Relaxed structures from a DFT study of interstitial Cl in MgAl2O4 (Fd-3m)

They can include metastable forms and reference structures, such as a clean host or a free molecule. Learned potentials proposed many of the starting structures, and made any amorphous part.

A periodic cell (Al24ClMg12O48, charge +1), relaxed in r2SCAN with forces of up to 0.35 eV/Å left:
85
Lattice="-8.0847 -4.0424 4.0424 -4.0424 4.0424 8.0847 -4.0424 8.0847 -4.0424" pbc="T T T"
Al -4.023 6.1 -2.063
O -5.899 6.24 -1.946
Al -2.056 2.038 -0.097
O -4.1 6.228 -0.134
O -5.889 8.034 -0.143
O -9.975 4.018 -0.034
Al -8.012 4.117 -0.037
Al -5.995 6.114 -0.029
O -3.917 1.943 0.092
O -6.1 4.211 0.068
O -7.904 6.031 0.078
Mg -7.064 1.1 1.002
Mg -11.199 5.265 0.953
Mg -6.974 9.125 1.015
O -10.235 1.956 1.827
O -7.86 4.212 1.846
O -3.889 0.153 1.915
O -2.085 1.936 1.852
O -6.089 6 1.887
O -8.205 -0.092 2.03
Al -1.971 0.044 1.991
Al -3.969 2.062 1.982
Al -5.982 4.078 1.978
Al -7.961 6.087 2.004
Al -9.957 8.075 1.99
O -5.858 2.159 2.11
O -12.12 3.994 2.117
O -4.07 3.963 2.11
O -9.832 6 2.144
O -8.145 8 2.068
Mg -9.612 3.681 2.439
Mg -5.025 -0.966 3.009
Mg -5.009 7.117 3.028
O -8.256 -1.895 3.795
O -10.06 -0.108 3.791
Cl -8.206 2.249 3.833
Al -8.157 -0.078 3.877
O -4.054 2.147 3.927
O -5.864 3.941 3.916
O -8.129 6.23 3.915
O -9.939 8.006 3.888
Al -5.888 2.05 3.995
Al -3.975 4.087 4.015
Al -8.047 8.125 4.018
O -6.244 0.17 4.113
Al -12.097 4.095 4.075
Al -10.063 6.115 4.072
O -6.162 8.251 4.085
O -7.979 10.035 4.084
O -10.212 4.235 4.188
O -12 5.997 4.21
Mg -11.033 1.066 5.019
Mg -7.066 5.042 4.984
Mg -11.055 9.121 5.052
O -8.53 0.383 5.713
O -6.263 1.878 5.907
O -3.919 4.171 5.928
O -7.974 8.247 5.893
O -12.002 4.22 5.984
O -10.182 6.026 5.969
Al -6.081 8.122 5.975
O -7.579 -0.718 6.068
Al -10.107 4.124 6.087
Al -12.098 6.129 6.078
O -5.973 6.19 6.074
O -10.009 2.246 6.207
Al -8.114 2.173 6.194
O -8.168 4.006 6.212
O -14.016 6.262 6.172
O -12.219 8.053 6.175
Mg -5.066 3.057 7.024
Mg -9.03 7.129 7.053
Mg -9.16 -1.059 7.155
O -8.177 2.167 8.013
O -9.972 3.991 8.008
Al -14.142 6.116 8.043
O -12.217 6.252 7.961
Al -10.107 2.085 8.107
Al -8.079 4.105 8.121
O -10.178 0.172 8.207
O -11.994 1.937 8.164
O -6.16 4.175 8.164
Al -12.159 2.028 10.018
O -10.225 1.962 10.007
Al -10.089 0.071 10.122

A periodic cell (Al52ClMg26O104, charge +1), relaxed in r2SCAN with forces of up to 0.19 eV/Å left:
183
Lattice="12.1271 4.0424 0 4.0424 0 12.1271 0 -12.1271 4.0424" pbc="T T T"
Mg 9.073 1.029 1.03
O 1.923 -2.134 1.924
O 9.989 -2.128 1.928
O 4.166 0.083 1.891
O 12.251 0.131 1.944
Al 2.031 -4.029 2.035
Al 8.083 -2.019 2.045
Al 6.073 0.002 2.036
Al 12.129 2.05 2.013
O 3.933 -4.135 2.146
O 6.183 -1.906 2.148
O 10.212 2.142 2.12
O 7.98 -0.103 2.151
Mg 7.092 -5.049 3.037
Mg 3.052 -1.007 3.024
Mg 11.115 -1.011 3.024
O 12.015 -5.966 3.914
O 3.94 -5.941 3.934
O 10.212 -4.16 3.919
O 11.988 2.167 3.895
O 6.169 -8.183 3.953
Al 2.016 -6.091 4.015
Al 10.111 -6.068 4.029
O 2.146 -4.15 4.013
Al 12.117 -4.053 4.013
Al 4.087 -4.022 4.03
O 7.988 -1.902 3.95
O 6.181 -0.091 3.958
Al 10.098 2.031 4.023
O 4.163 -10.241 4.132
Al 6.067 -10.103 4.053
Al 8.078 -8.079 4.057
O 1.908 -7.995 4.111
O 4.18 -2.107 4.145
O 12.228 -2.145 4.12
Al 6.083 -2.001 4.055
Al 8.096 0.004 4.055
O 1.898 0.074 4.149
O 9.99 -7.971 4.156
O 8.204 -6.171 4.154
O 5.985 -3.923 4.157
O 10.027 0.123 4.153
O 8.21 1.919 4.166
Mg 1.003 -11.146 5.009
Mg 13.065 1.094 4.966
Mg 5.05 -7.056 5.068
Mg 9.115 -3.029 5.053
Mg 5.06 1.05 5.099
O 1.88 -6.211 5.897
O 10.005 -6.172 5.946
O 12.218 -3.956 5.91
O 4.192 -3.886 5.921
Al 4.025 -10.163 6.011
O 5.948 -10.218 5.963
Al 1.99 -8.127 6.004
O 8.193 -7.968 5.969
Al 8.121 -6.057 6.046
O 5.983 -2.119 5.971
Al 12.125 -2.061 6.047
O 8.261 0.092 5.962
O 10.048 1.904 5.952
O 2.122 -10.047 6.122
O 3.922 -8.247 6.128
Al 10.105 -8.081 6.057
Al 6.089 -4.031 6.068
Al 4.081 -1.994 6.055
Al 2.017 -0.012 6.056
Al 10.151 -0.008 6.055
Al 8.165 1.984 6.097
O 12.014 -8.182 6.161
O 6.222 -5.955 6.184
O 8.003 -4.153 6.187
O 2.139 -1.993 6.181
O 10.252 -1.906 6.168
O 3.922 -0.115 6.178
O 12.123 -0.116 6.178
Mg 2.5 -4.518 6.545
Mg 7.069 -9.097 7.081
Mg 11.13 -5.058 7.065
Mg 7.115 -1.001 7.079
O 3.903 -10.072 7.922
O 2.064 -8.262 7.87
Cl 3.901 -5.878 7.908
Al 1.98 -10.153 8.038
Al 3.974 -8.247 7.983
O 10.216 -8.192 7.964
O 8.03 -5.97 7.998
O 6.225 -4.166 8.002
O 3.931 -1.908 7.978
O 12.047 -1.914 7.979
O 10.25 -0.109 7.965
Al 12.112 -8.079 8.074
Al 6.212 -6.069 8.079
Al 8.131 -4.026 8.088
Al 10.143 -2.026 8.092
Al 4.062 -0.018 8.107
Al 12.121 0.013 8.125
Al 14.135 2.052 8.12
O 5.87 -7.95 8.199
O 12.22 -6.197 8.19
O 10.026 -3.935 8.196
O 8.23 -2.133 8.195
O 5.979 0.086 8.21
O 14.005 0.167 8.239
O 12.223 1.939 8.218
Mg 9.17 -7.07 9.109
Mg 5.061 -3.028 9.084
Mg 13.205 -3.036 9.092
Mg 9.135 0.991 9.121
O 3.555 -7.702 9.789
O 12.239 -7.993 9.994
O 5.851 -6.236 9.998
O 14.029 -6.2 9.971
O 8.213 -3.953 9.997
O 10.015 -2.137 9.998
O 4.17 0.079 10.017
O 12.213 0.143 10.026
O 14.028 1.944 10.024
Al 6.211 -8.143 10.133
Al 12.138 -6.061 10.108
Al 10.136 -4.039 10.11
Al 8.103 -2.038 10.108
Al 6.083 -0.027 10.112
Al 14.115 0.054 10.146
Al 12.111 2.046 10.126
O 4.503 -8.759 10.199
O 8.039 -8.188 10.216
O 10.245 -5.946 10.231
O 12.049 -4.144 10.218
O 6.194 -1.937 10.215
O 7.999 -0.134 10.214
O 10.213 2.149 10.233
O 6.321 -10.083 10.256
Al 3.993 -5.933 10.266
O 3.938 -4.097 10.275
O 14.209 -1.813 10.27
Mg 11.117 -9.08 11.138
Mg 7.065 -5.059 11.114
Mg 11.121 -1.016 11.129
Mg 15.163 3.037 11.143
Mg 2.931 -9.215 11.232
O 8.049 -9.993 12.049
O 6.247 -8.205 12.045
O 14.253 -8.197 12.006
O 12.045 -5.948 12.021
O 10.233 -4.149 12.021
O 7.994 -1.934 12.016
O 6.196 -0.134 12.011
O 12.011 2.146 12.033
Al 10.123 -6.051 12.138
O 3.927 -5.946 12.079
Al 12.133 -4.032 12.134
Al 6.087 -2.031 12.127
O 14.267 -0.076 12.065
Al 8.11 -0.026 12.116
Al 6.114 -10.137 12.155
Al 8.131 -8.089 12.166
O 8.201 -6.166 12.239
Al 4.036 -3.996 12.186
O 5.952 -3.94 12.25
Al 14.112 -1.991 12.17
O 10.014 0.109 12.245
O 4.17 -10.27 12.283
O 10.016 -7.954 12.258
O 14.037 -3.911 12.252
O 4.17 -2.114 12.257
O 12.228 -2.12 12.263
Mg 9.117 -3.03 13.148
Mg 5.084 -7.098 13.156
Mg 13.129 -7.09 13.153
O 5.978 -10.24 14.049
O 10.003 -6.152 14.044
O 12.24 -3.93 14.043
O 8.21 -7.955 14.059
Al 4.055 -10.13 14.154
O 3.935 -8.21 14.242
Al 10.112 -8.067 14.176
Al 8.1 -6.051 14.157
O 14.261 -5.963 14.243
Al 14.147 -4.046 14.152
O 12.01 -8.181 14.278
O 6.179 -5.932 14.263
Mg 7.099 -9.112 15.15

A periodic cell (Al24ClMg12O48, charge +3), relaxed in HSE06 with forces of up to 0.14 eV/Å left:
85
Lattice="-8.0847 -4.0424 4.0424 -4.0424 4.0424 8.0847 -4.0424 8.0847 -4.0424" pbc="T T T"
Al -4.093 6.072 -2.047
O -6.001 6.189 -1.918
Al -2.033 2.016 -0.066
O -10.016 3.93 -0.092
O -4.231 6.232 -0.123
O -6 7.969 -0.13
O -3.955 1.918 0.024
Al -8.115 4.04 0.011
Al -6.12 5.991 -0.041
O -6.187 4.146 0.132
O -7.99 5.944 0.136
Mg -7.077 1.021 1.022
Mg -11.157 5.072 0.993
O -2.137 1.912 1.821
Al -4.038 2.062 1.841
Al -2.061 0.017 1.916
O -3.948 0.152 1.881
O -10.264 1.902 1.905
O -7.954 4.15 1.938
O -6.168 6.068 1.93
Mg -6.171 8.263 1.87
Al -6.051 4.058 2.03
Al -8.14 6.011 2.045
O -8.223 -0.092 2.119
O -12.289 3.949 2.129
O -4.174 3.992 2.108
O -10.031 6.176 2.129
O -5.934 2.138 2.172
O -8.172 7.905 2.188
Mg -5.046 -0.969 3.049
Mg -9.162 3.055 3.002
Mg -4.903 6.918 3.223
O -3.842 2.322 3.703
O -8.218 -1.897 3.921
O -10.05 -0.114 3.9
O -5.922 3.909 3.95
O -8.234 6.161 3.948
O -10.034 7.978 3.918
Al -8.172 -0.006 4.033
Al -6.326 2.063 4.011
Al -12.071 4.077 3.994
Al -3.998 4.147 4.048
Al -10.129 6.067 4.042
O -6.184 8.196 4.026
O -6.225 0.152 4.144
O -8.111 1.916 4.141
Al -8.148 8.075 4.089
O -8.01 9.988 4.145
O -10.251 4.149 4.167
O -12.041 5.952 4.153
Cl -3.881 1.216 4.823
Mg -11.132 1.045 5.014
Mg -11.16 9.101 5.036
Mg -7.098 5.039 5.064
O -8.045 0.111 5.94
O -6.244 1.913 5.908
O -7.99 8.199 5.94
O -12.183 4.149 5.954
O -3.917 4.132 5.951
O -10.249 5.931 5.954
Al -6.189 -0.015 6.073
Al -8.17 2.018 6.071
Al -10.12 4.036 6.075
Al -12.083 6.107 6.056
O -5.945 6.184 6.12
Al -6.081 8.08 6.058
O -10.062 2.149 6.195
O -8.236 3.918 6.151
O -14.043 6.177 6.195
O -12.247 7.97 6.19
Mg -5.08 3.012 7.03
Mg -9.13 7.084 7.037
Mg -9.155 -1.033 7.065
O -8.204 2.15 7.963
O -10.021 3.945 7.967
Al -8.102 4.046 8.043
O -12.277 6.174 7.967
Al -10.058 2.038 8.131
O -6.197 4.15 8.132
Al -14.195 6.103 8.142
O -10.177 0.139 8.221
O -11.922 1.889 8.298
O -10.192 1.925 10.045
Al -10.11 0.044 10.118
Al -12.102 2.028 10.156
